{"formula": "orthorhombic NbWMoReS8", "sg": "Pmm2, no. 25", "xc": "PET-MAD-S 1.6 (machine-learned potential)", "remark": "doubtful: it includes the strain energy of another functional's geometry", "formation energy [eV/atom]": -0.90}
{"formula": "B2 TiRu", "xc": "PET-OMAD-S (machine-learned potential)", "formation energy [eV/atom]": -0.75, "experiment": "formation enthalpy = -154 kJ/mol (calorimetry)"}